Simulation summary

With r²SCANh, we obtain for TaVO4 (Cmmm, No. 65) a theoretical band gap of 1.76 eV.

With HSE06+D3, we obtain for alpha-selenium dioxide a theoretical band gap of 5.19 eV.

Calculations on ZnGeCl4 (P2_1/c, No. 14) with HSE06 hybrid DFT yield a theoretical band gap of 4.85 eV.

In the lab, MgSb2O6 (P42/mnm) shows an optical gap of 4.3 eV (powder, optical). Calculations on trirutile magnesium antimonate with HSE06 hybrid DFT yield a theoretical band gap of 3.30 eV.

Calculations on Cd8SbAsP2I4 (P-4, No. 81) with r²SCAN+rVV10 yield a theoretical band gap of 1.27 eV.

With HSE06 hybrid DFT, we obtain for YAlN2 (I-42d, No. 122) a theoretical band gap of 4.03 eV.

With HSE06 hybrid DFT, we obtain for Cd3ZnSn4As8 (P-4) a theoretical band gap of 0.22 eV.

Calculations on LiTlGaSbO6 (R3, No. 146) with r²SCAN+rVV10 yield a theoretical band gap of 1.57 eV.

With GGA-PBEsol, we obtain for YNb5C6 (C2/m, No. 12) a theoretical band gap of 0.00 eV.

With HSE06 hybrid DFT, we obtain for Sc2Pt2BiSb (P-4m2) a theoretical band gap of 0.52 eV.

Calculations on Cs2ZnSn (Cmcm, No. 63) with evGW0 yield a theoretical band gap of 1.33 eV.

Calculations on Th2SiH2S (P-3m1, No. 164) with HSE06 hybrid DFT yield a theoretical band gap of 0.49 eV.

With HSE06 hybrid DFT, we obtain for Be2BPN4 (Pc, No. 7) a theoretical band gap of 6.57 eV.

Calculations on AlGeSe (R-3m, No. 166) with HSE06 hybrid DFT yield a theoretical band gap of 1.38 eV.

Calculations on full-Heusler Mn2TiAl with revTPSS yield a theoretical band gap of 0.00 eV.

Calculations on Zn2Ga3N4 (Pbam, No. 55) with HSE06 hybrid DFT yield a theoretical band gap of 1.23 eV.

With HSE06 hybrid DFT, we obtain for TiTaIrPtSi2 (Pmm2, No. 25) a theoretical band gap of 1.19 eV.

With r2SCAN meta-GGA, we obtain for Ac2CTe (R-3m) (remark: without spin-orbit coupling) a theoretical band gap of 0.08 eV.

Calculations on Sr5Ti8Sn3O24 (Pmm2) with HSE06 hybrid DFT yield a theoretical band gap of 2.54 eV.

Calculations on PbGe2I6 (R-3, No. 148) with HSE06 hybrid DFT yield a theoretical band gap of 2.68 eV.

Calculations on YBiAl2O6 (Pmc21) with r2SCAN meta-GGA yield a theoretical band gap of 3.81 eV.

With G0W0 with spin-orbit coupling, we obtain for ordered ZnSe0.875S0.125 (F-43m, No. 216) a theoretical band gap of 2.54 eV.

Calculations on ScSb3Te6 (R-3m, No. 166) with HSE06+D3 yield a theoretical band gap of 0.73 eV.

Calculations on K3NaMg2Si2O8 (Pca2_1, No. 29) with HSE06 hybrid DFT yield a theoretical band gap of 5.55 eV.

Calculations on BaLa2Si2O8 (C2/c) with HSE06 hybrid DFT yield a theoretical band gap of 5.34 eV.

Calculations on BaPbTi2O6 (Amm2) with HSE06 hybrid DFT yield a theoretical band gap of 3.69 eV.

Calculations on HfTi3N5 (Cmcm) with r2SCAN meta-GGA yield a theoretical band gap of 0.00 eV.

Calculations on Li4Cu2NbVS8 (P-4m2) with HSE06 hybrid DFT yield a theoretical band gap of 2.62 eV.

Calculations on ZnWN2 (P6_3/mmc, No. 194) with HSE06 hybrid DFT yield a theoretical band gap of 0.00 eV.

With HSE06 hybrid DFT, we obtain for TlTaWO6 (Ima2, No. 46) a theoretical band gap of 4.68 eV.

Calculations on Ba2HgTe3 (Pnma, No. 62) with HSE06 hybrid DFT yield a theoretical band gap of 1.53 eV.

Calculations on Ga3AsS3 (P6_3mc, No. 186) with DD-RSH-CAM with spin-orbit coupling yield a theoretical band gap of 2.76 eV.